Benchmark for rock-salt MnTe (Fm-3m)

Volume. Calculations give 24.73 Å³/atom with r2SCAN and 24.31 Å³/atom with r2SCAN+rVV10. Measurements give 26.73 Å³/atom (diffraction).